Simulation summary

| Compound | Symmetry | Case | Method | Remark | Result | measured |
|---|---|---|---|---|---|---|
| wurtzite MgO | P63mc | on the lattice of ZnO | HSE06@PBE | - | theoretical band gap Eg 5.32 eV | unstrained MgO (rock-salt, Fm-3m): band gap = 7.8 eV (approximate) |
| ordered Sc₀.₅Al₀.₅N | P-4m2 | - | PBEsol | - | Debye temperature ΘD from the average sound velocity 603.7 K | - |
| Sr2ZnN2 | I4/mmm | at 10 GPa | HSE06@PBE | - | theoretical band gap Eg 1.67 eV | - |
| Pb₃La | Pm-3m | - | PBE | - | density of states within about 0.2 eV of the Fermi energy 0.685 states/eV per atom | - |
| lithium zinc thiophosphate (LiZnPS₄) | I-4 | under 4.5 GPa pressure | PET-MAD-S 1.6+D3(BJ) (machine-learned potential) | - | directionally averaged lattice thermal conductivity κL at 300 K 5.076 W m-1 K-1; κ_lat ⊥ c at 300 K 4.542 W m-1 K-1; κL along the c axis at 300 K 6.146 W m-1 K-1; orientation-averaged phonon thermal conductivity at 300 K for isotopically pure material 5.135 W m-1 K-1 | - |
| AlB2-type titanium diboride | - | biaxially strained by -4.5% in the (0001) plane, cell otherwise fixed | PBEsol | - | ρλ product along [001] 23.18 10⁻¹⁶ Ω m²; strain energy per atom 87.59 meV per atom; mean in-plane stress (negative in compression) -41.16 GPa | - |
| Pd₂ZrSi₂ | I4/mmm | - | PET-OMAD-S (machine-learned potential) | - | shear modulus (VRH average) 59.61 GPa; Young's modulus (Voigt–Reuss–Hill average) 159.9 GPa; c11 212.6 GPa; c12 133.0 GPa; c13 137.9 GPa; c33 277.9 GPa | - |
| MoHfC | P3m1 | - | PET-MAD-S 1.6 (machine-learned potential) | - | atomic volume 13.9 Å^3/atom | - |
| rocksalt hafnium mononitride | Fm-3m | - | PBEsol | doubtful | room-temperature resistivity 11.2 micro-ohm cm | resistivity = 33 μΩ cm (295 K, handbook value) |
| AlCuRu₂ | Pmm2 | - | PW91 | - | theoretical band gap Eg 0.00 eV | - |
| CuAl | Pmma | - | PBEsol | - | atomic volume 13.0 Å^3/atom | CuAl (C2/m): volume = 14.03 Å³/atom (diffraction) |
| B2 HfRu | Pm-3m | - | r2SCAN | - | room-temperature resistivity 5.5 micro-ohm cm | - |
| Ta₂MoC₃ | P-3m1 | - | PBEsol | - | atomic volume 10.7 Å^3/atom | - |
| zinc-blende ZnS | F-43m | - | WC | - | reciprocal of the direction-averaged inverse hole effective mass 0.351 m0 | hole mass = 0.59 m_e (zincblende, 300 K) |
| wurtzite boron phosphide | P6₃mc | - | PBEsol | - | polycrystalline shear wave velocity 7.381 km/s; Debye temperature ΘD from the average sound velocity 1066 K | BP (F-43m): Debye temperature = 985 K |
| MoZrTiN3 | I4mm | - | PBEsol | - | volumetric mass density 7.362 g/cm^3; average nearest-neighbor distance ⟨dNN⟩ 2.108 Å; a-axis lattice constant 3.090 Å; lattice constant c 13.09 Å; average nearest-neighbor distance at the 6-coordinate Mo site 2.196 Å | - |
| anatase TiO2 | I41/amd | - | PET-OMAD-S (machine-learned potential) | - | shear modulus (VRH average) 54.04 GPa; Young's modulus (Voigt–Reuss–Hill average) 148.1 GPa; c11 359.6 GPa; c12 143.7 GPa; c13 148.4 GPa; c33 196.8 GPa | TiO2 (phase not stated): Young's modulus = 284.2 GPa (ceramic, pore-free); TiO2 (rutile, P42/mnm): shear modulus = 112.44 GPa (single crystal, 298 K, Hill average from single-crystal constants, ultrasonic pulse) |
| ordered Mg₀.₅Cd₀.₅Se | R-3m | lattice parameters set to MgZnSe₂ values | HSE06 | - | theoretical band gap Eg 1.58 eV | - |
| rorisite (CaFCl) | - | -3% (001) biaxial strain | optB88-vdW | doubtful | reciprocal of the direction-averaged inverse hole effective mass 5.478 m0 | - |
| hexagonal potassium antimonide | - | - | PBEsol | - | conduction-band effective mass 0.11 m0 | - |
| rock-salt HfC | Fm-3m | - | PBEsol | - | density of states within about 0.4 eV of the Fermi energy 0.150 states/eV per atom; ħω_p (directional average) 3.541 eV; direction-averaged resistivity scaling figure of merit (ρ0λ) 27.29 10⁻¹⁶ Ω m² | - |
| cubic boron arsenide | F-43m | - | PBEsol | without LO-TO splitting | top zone-centre optical mode 691 cm⁻¹ | highest zone-centre phonon = 697.7 cm⁻¹ (zinc blende, single crystal, Raman spectroscopy) |
| Li2CuSn | F-43m | - | PBEsol | - | ΔHf -0.35 eV atom⁻¹ | - |
| cubic cadmium telluride | - | under 1 GPa pressure | PBEsol0 | - | theoretical band gap Eg 2.09 eV | CdTe (F-43m) at ambient pressure: band gap = 1.5 eV (bulk) |
| PbBiAu₄ | F-43m | - | r2SCAN | - | atomic volume 21.7 Å^3/atom | - |
| ordered Ga₀.₅Al₀.₅N | P4/mmm | - | PET-OMAD-S (machine-learned potential) | - | shear modulus (VRH average) 171.1 GPa; Young's modulus (Voigt–Reuss–Hill average) 410.9 GPa; c11 509.5 GPa; c12 18.85 GPa; c13 159.1 GPa; c33 367.5 GPa | - |
| Al₆NbHf | Cmmm | - | PBEsol | - | mean separation ⟨d⟩ between niobium and its 12 closest neighbors 2.849 Å | - |
| AlB2-type molybdenum diboride | - | under 10 GPa pressure | PET-OMAD-S (machine-learned potential) | - | shear modulus (VRH average) 180.3 GPa; Young's modulus (Voigt–Reuss–Hill average) 447.9 GPa; c11 599.3 GPa; c12 104.9 GPa; c13 215.6 GPa; c33 361.1 GPa | MoB2 (phase not stated) at ambient pressure: Young's modulus = 569 GPa |
| Na₄IF₃ | Pm-3m | - | HSE06@PBE | - | theoretical band gap Eg 6.18 eV | - |
| Ru₂Nb | I4/mmm | lattice parameters set to MoRu₂ values | PBEsol | - | ρλ figure of merit for basal-plane transport 5.991 10⁻¹⁶ Ω m²; ρλ product along [001] 10.76 10⁻¹⁶ Ω m² | - |
| Zr2CN | P4/mmm | - | PBEsol | - | density of states within about 0.4 eV of the Fermi energy 0.255 states/eV per atom; shear modulus (VRH average) 180.1 GPa; Young's modulus (Voigt–Reuss–Hill average) 436.9 GPa; maximum zone-centre vibrational frequency of the computational cell 531.0 cm⁻¹; mixing energy relative to ZrC and ZrN in the Fm-3m structure -44.63 meV per atom; Poisson's ratio (Voigt–Reuss–Hill average) 0.213 | - |
| ordered Si₀.₅Sn₀.₅ | P6₃mc | +2.25% (0001) biaxial strain | AM05 | - | atomic volume 28.0 Å^3/atom | - |